DFT results

Calculations on the (010) facet of Pb4SSeTe2 (No. 12) (11.0 Å thick film) with DFT-PBEsol yield an ionization potential of 4.50 eV.
Calculations on a (11-20) film of SrBiO3 (about 12 Å thick (on the ordered crystal's own axes)) with DFT-PBEsol yield an ionization potential of 5.12 eV.
Calculations on the (100) facet of Y2VAsO8 (No. 119) (7.1 Å thick film) with rSCAN yield an ionization potential of 7.77 eV.
Calculations on the (110) surface of Ba2MgBi2 (Cmc21) (9.6 Å film) with DFT-r2SCAN yield an ionization potential of 2.87 eV.
Calculations on the (001) facet of NaFeGe2O6 (No. 15) (5.3 Å thick film) with r2SCAN+rVV10 (remark: not the ground state) yield an ionization potential of 6.79 eV.
With HLE17, we obtain for the (11-20) facet of SrAs (No. 187) (14.4 Å thick film) an ionization potential of 3.11 eV.
With HSEsol, we obtain for the (010) facet of Cs2In2As2O (No. 12) (10.8 Å thick film) an ionization potential of 4.15 eV.
Calculations on the (100) surface of MgCdZn4O6 (C2/m) (6.5 Å film) with HLE16 yield an ionization potential of 6.69 eV.
Calculations on the (11-20) facet of RbZnP (No. 194) (4.1 Å thick film) with HISS yield an ionization potential of 3.29 eV.
With DFT-r2SCAN, we obtain for an atomically thin sheet of ScInTe3 (No. 36) (1-layer slab) an ionization potential of 5.43 eV.
With PBEsol+D3, we obtain for the (11-20) facet of RbCaCl3 (rubidium calcium chloride) (No. 161) (11.3 Å thick film) an ionization potential of 6.71 eV.
Calculations on the (11-20) facet of CdInSbS (No. 160) (6.6 Å thick film) with DFT (LDA) yield an ionization potential of 5.34 eV.
Calculations on the (010) facet of Pb4SnSSe4 (No. 12) (4.3 Å thick film) with DFT-r2SCAN yield an ionization potential of 4.81 eV.
With rev-vdW-DF2, we obtain for an atomically thin sheet of HfZr2S3Se3 (No. 146) (3-layer-thick film) (remark: doubtful) an ionization potential of 6.02 eV.
Calculations on the (100) facet of CaAg2SnS4 (No. 121) (9.2 Å thick film) with optB88-vdW yield an ionization potential of 5.76 eV.
Calculations on the (010) facet of Sr2ZnPBi (No. 11) (4.5 Å thick film) with DFT-PBEsol yield an ionization potential of 3.96 eV.
With DFT (LDA), we obtain for an atomically thin sheet of Mo2SSeTe2 (remark: doubtful) an ionization potential of 5.32 eV.
With MS1, we obtain for the (110) facet of MgCN2 (magnesium cyanamide) (No. 122) (12.6 Å thick film) (remark: doubtful: the cells may differ in a second way, such as a distortion that only some of them made, so their differences needn't come from the stated change) an ionization potential of 6.43 eV.
As measured, SrSnO3 (Pnma) has an ionisation energy of 8.024 eV (film, 11 nm, in situ UPS). Calculations on the (11-20) facet of SrSnO3 (strontium stannate) (No. 167) (11.5 Å thick film) with DFT-HSE06 yield an ionization potential of 7.16 eV.
With HSE06+D3, we obtain for an atomically thin sheet of TiS2 (titanium(IV) sulfide) (No. 186) (2-layer-thick film) (remark: doubtful) an ionization potential of 6.25 eV.
Calculations on the (001) facet of SrGeN2 (No. 14) (10.5 Å thick film) with DFT (LDA) yield an ionization potential of 3.54 eV.
With DFT (LDA), we obtain for the (110) facet of BaSrCdAs2 (No. 36) (8.7 Å thick film) an ionization potential of 3.17 eV.
Calculations on the (101) surface of tetragonal scheelite BiVO4 (I41/a) (4.7 Å film) with HLE16 yield an ionization potential of 8.06 eV.
Calculations on the (100) facet of Cs2TlCl5 (No. 107) (15.4 Å thick film) with HISS+SOC yield an ionization potential of 8.42 eV.